Compound  Space group  System  measured  Theory  Computed band gap [eV]
B1 C1 Mo2 Ta1  Pmc2₁, #26  -  -  HSE06  0.0
GaAlS2  P-6m2  -  -  rev-vdW-DF2  1.4
Cs1 Hg1 Se3 Y1  Cmcm, #63  under uniaxial strain of +1.5% in the [010] direction  unstrained Cs1 Hg1 Se3 Y1 (orthorhombic, Cmcm): band gap 2.54 eV (single crystal, (001) face, measured on (001) crystal face)  GW (G0W0 from HSE06)  2.8
TiP-type HfAs  -  biaxial ε_∥ = +1%, (0001) plane  -  LDA  0.0
Al2 Ga1 La1 Zn1  I4mm, #107  -  -  r2SCAN+D3(BJ)  0.0
Be5 Cd3 S4 Se4  P3m1, #156  under 4 GPa pressure  -  r2SCAN+D4  1.1
Ag2 Hf1 O6 Se1  Fm3̄m, #225  -  -  mBJ  2.1
CsMnBr₃ (caesium manganese bromide)  Pm3̄m, #221  -  -  HSE06  4.0
SnBr₂ (tin dibromide)  Pnma, #62  under uniaxial strain of -1.5% in the [001] direction  unstrained SnBr2 (Pnma): band gap 3.4 eV (powder, 300 K, diffuse reflectance)  DD-r2SCANH  3.6
fergusonite yttrium orthoniobate  C2/c, #15  -  band gap 4.1 eV  LDA  3.6
Al2 Fe1 Sc1  Cmcm, #63  alternating spin-up and spin-down (001) planes  -  PBEsol  0.0
Ca1 Hg3 S1 Te3  Amm2, #38  -  -  AM05  0.0